Formula; Space group; System; expt.; Method; Result
MgHg2Se3; Imm2; -; -; HSE06 hybrid DFT; calculated band gap E_g 0.97 eV
LaCd3As3; Ama2; -; -; r2SCAN+rVV10; bulk modulus 56 GPa
Cu3Au-type Pt3In; -; -; -; r2SCAN meta-GGA; bulk modulus 220 GPa
LiSb3O4Cl2(001) slab; Amm2; -; -; r2SCAN meta-GGA; specific surface energy 0.31 J/m²
Bi2Sn3Te6(0001) slab; R-3m; -; -; r2SCAN+rVV10; ionization energy 4.84 eV
MnCoB3; Cmcm; (131) surface; -; r2SCAN meta-GGA; specific surface energy 1.62 J/m²
BaZnO2 (barium zinc oxide); P3_121; -; -; HSE06 hybrid DFT; calculated band gap E_g 3.94 eV
HfNiGa; P-62m; (10-11) surface, no spin; -; r2SCAN meta-GGA; specific surface energy 2.10 J/m²
Ba2(O2)F2; C2/m; -; -; r2SCAN+rVV10; "mass density 5.38 g/cm³; energy relative to the most stable decomposition products 18 meV/atom; cohesive energy 5.16 eV atom⁻¹"
Mg5VO6; P2/m; -; -; r2SCAN+U; "maximum atomic magnetic moment μ_max 2.20 μ_B; saturation magnetization 0.00 T; energy change from FM to the most stable non-FM ordering -143 meV per magnetic atom"
Fe6Al2B; Fm-3m; (110) surface; -; r2SCAN meta-GGA; specific surface energy 2.21 J/m²
Sr2CaMoO6; P21/c; -; volume = 13.79 Å³/atom (diffraction); r2SCAN meta-GGA; V/N 13.8 Å³/atom
cubic zirconium oxide sulfide; -; -; -; GW (G0W0@r2SCAN); calculated band gap E_g 3.81 eV
LaPt6B2; P6/mmm; -; -; r2SCAN meta-GGA; formation enthalpy -0.76 eV atom⁻¹
MgAl; I41/amd; -; -; r2SCAN meta-GGA; "mass density 2.25 g/cm³; energy relative to the most stable decomposition products 49 meV/atom; cohesive energy 2.62 eV atom⁻¹; density of states at the Fermi level 0.39 per eV per atom"
MnPt7(111) slab; Fm-3m; -; -; r2SCAN meta-GGA; specific surface energy 1.68 J/m²
BaCa2O3; P-3m1; -; -; r2SCAN meta-GGA; net magnetic moment μ 0.00 μ_B/atom
wollastonite-2M (monocalcium silicate); -; -; -; HSE06 hybrid DFT; calculated minimum direct band gap 6.73 eV
PbZn2F6; P-31m; -; -; r2SCAN meta-GGA; "modulus of rigidity 24 GPa; elastic modulus 66 GPa"
Zn4TeSe3; I-42m; -; -; r2SCAN meta-GGA; V/N 24.1 Å³/atom
MnAl5; R-3c; no spin; -; r2SCAN meta-GGA; "mass density 3.73 g/cm³; cohesive energy 3.57 eV atom⁻¹; density of states at the Fermi level 0.343 per eV per atom"
RbK(OH)2; I4/m; -; -; the RPA on the volume (on r2SCAN's orbitals); volume in the random-phase approximation 13.98 Å³/atom
A15 V3Ge; Pm-3n; (210) surface; -; r2SCAN meta-GGA; specific surface energy 2.29 J/m²
NaZn2InTe4; I-42m; -; -; r2SCAN+rVV10; "modulus of rigidity 11 GPa; elastic modulus 29 GPa"